Calculated properties

Compound  Space group  System  measured  Functional  Remark  Result
GaAl₂B₃N₆  #156  -  -  LDA  -  density of electronic states g(E) within roughly 0.4 eV on either side of the Fermi level 0.045 states/eV per atom
GeSnO4  F-43m  -  -  revPBE  -  atomic volume 26.4 Å^3/atom
delafossite CuInO₂  -  +0.5% (101̄0) biaxial strain  unstrained CuInO2 (3-layer polytype, R-3m): highest zone-centre phonon 678 cm⁻¹ (powder, Raman)  PET-OMat-S (machine-learned potential)  without LO-TO splitting  highest phonon wavenumber at q = 0 (without LO–TO splitting) 618 cm-1
Ta₂HfC₃  #139  -  -  PET-OMat-S (machine-learned potential)  -  Voigt–Reuss–Hill shear modulus 188.7 GPa; VRH-averaged elastic modulus E 463.2 GPa; c11 522.5 GPa; c12 206.5 GPa; c13 117.3 GPa; c33 617.7 GPa
ordered Cd₀.₅Mg₀.₅S₀.₅Se₀.₅  #25  -  -  GW (G₀W₀@PBE)  -  theoretical bandgap energy 2.74 eV
TaNbCN  #156  under uniaxial strain of +1% in the [11̄00] direction  -  PBE  -  lattice parameter a 3.026 Å; c 5.743 Å; volumetric mass density 11.01 g/cm³; mean nearest-neighbour distance 2.247 Å; shortest C–X distance (X in the first shell) 2.242 Å; distance from C to its farthest first-shell neighbor 2.253 Å
WMo2  C2/m  -  -  EAM (force field)  -  atomic volume 15.8 Å^3/atom
BaZrPb₂O₇  #74  -  -  SevenNet-l3i5+D3(BJ) (machine-learned potential)  -  atomic volume 14.8 Å^3/atom